Simulation summary

LiLuS2 (R-3m), -1.5% biaxial strain in the (0001) plane | r²SCAN | computed lowest direct band-gap energy E_dir: 3.507 eV
Ag3BrI2 (Imm2) | HSE | computed lowest direct band-gap energy E_dir: 2.380 eV | hole conductivity effective mass (directional harmonic mean): 0.525 m_e
scheelite calcium tungstate | LDA | computed lowest direct band-gap energy E_dir: 3.910 eV
monoclinic Ga₃Al₅PAs₇ (Pm) | HSEsol | computed lowest direct band-gap energy E_dir: 1.844 eV
monoclinic Ba₂LaTaO₆ (C2/m), +1% uniaxial strain along [100] | MN12-SX | computed lowest direct band-gap energy E_dir: 5.250 eV
rhombohedral arsenic trichloride (AsCl₃) (R3̄) | evGW0@r2SCAN | computed lowest direct band-gap energy E_dir: 7.087 eV
monoclinic Rb₂K₂AgAuP₂ (Pm), +1.5% biaxial strain in the (010) plane, other dimensions held | HSE | computed lowest direct band-gap energy E_dir: 1.737 eV | elastic strain energy: 2.135 meV atom⁻¹ | half-trace of the in-plane stress tensor (compression negative): 0.764 GPa
monoclinic BaPbSc₄O₈ (Pm) | LDA | computed lowest direct band-gap energy E_dir: 3.881 eV
stishovite (SiO2) (P42/mnm) | HSE06@PBE | computed lowest direct band-gap energy E_dir: 7.516 eV; vs measured: optical gap 8.75 eV (single crystal, 290 K, optical absorption threshold)
rhombohedral barium bismuthate (R3̄) | GGA-PBEsol (remark: doubtful: the gap is so narrow that the bands may be crossed or inverted) | computed lowest direct band-gap energy E_dir: 0.945 eV
monoclinic K₄Pt₂Te₃Se (Cm), +1.6% biaxial strain in the (100) plane | AM05 | computed lowest direct band-gap energy E_dir: 1.048 eV
monoclinic KInP₂S₇ (C2), at 0.5 GPa | GW (G₀W₀@r2SCAN) | computed lowest direct band-gap energy E_dir: 3.760 eV
monoclinic PbZn₄S₂Te₃ (Cm) | HSE | computed lowest direct band-gap energy E_dir: 2.349 eV
monoclinic CH₇P₇O₄ (Pc), +2% biaxial strain in the (100) plane, other dimensions held | HSE06+D3 | computed lowest direct band-gap energy E_dir: 2.135 eV | hole conductivity effective mass (directional harmonic mean): 1.406 m_e | elastic strain energy: 0.452 meV atom⁻¹ | half-trace of the in-plane stress tensor (compression negative): 0.545 GPa
monoclinic ZnBe₂S₃ (Cc) | LDA | computed lowest direct band-gap energy E_dir: 3.383 eV
tetragonal zinc germanate (Zn₂GeO₄) (I4̄2d) | r2SCANh | computed lowest direct band-gap energy E_dir: 3.461 eV; vs measured: Zn2GeO4 (R-3): band gap 4.68 eV
C20H16Br2 (P-1), -0.75% biaxial strain in the (001) plane | HISS | computed lowest direct band-gap energy E_dir: 4.675 eV
rhombohedral cadmium cyanamide (CdCN₂) (R3̄m), -0.8% biaxial strain in the (0001) plane | ωB97X | computed lowest direct band-gap energy E_dir: 8.410 eV
3R-InAgO₂, +1.12% shear strain between [1-100] and [11-20] | HSE | computed lowest direct band-gap energy E_dir: 2.529 eV | elastic strain energy: 0.322 meV atom⁻¹ | shear stress: 0.606 GPa; vs measured: unstrained InAgO2 (3-layer polytype, R-3m): smallest direct gap 3.0 eV (powder, diffuse reflectance)
La2P4O8BrCl (I4/mmm) | HSE | computed lowest direct band-gap energy E_dir: 1.174 eV
ullmannite-type IrBiSe, +1.6% uniaxial strain along [111] | GGA-PBEsol | computed lowest direct band-gap energy E_dir: 0.937 eV
trigonal ZrPt₄S₇Se₃ (P3m1), +1.6% biaxial strain in the (0001) plane, other dimensions held | r2SCAN+rVV10 (remark: doubtful: the gap is so narrow that the bands may be crossed or inverted) | computed lowest direct band-gap energy E_dir: 0.868 eV
rhombohedral Ag₃CuSe₂ (R32), -1% biaxial strain in the (11-20) plane | HSE03 | computed lowest direct band-gap energy E_dir: 0.618 eV | elastic strain energy: 1.171 meV atom⁻¹ | half-trace of the in-plane stress tensor (compression negative): -0.867 GPa
PS2 (C2/m) | vdW-DF2 | computed lowest direct band-gap energy E_dir: 1.089 eV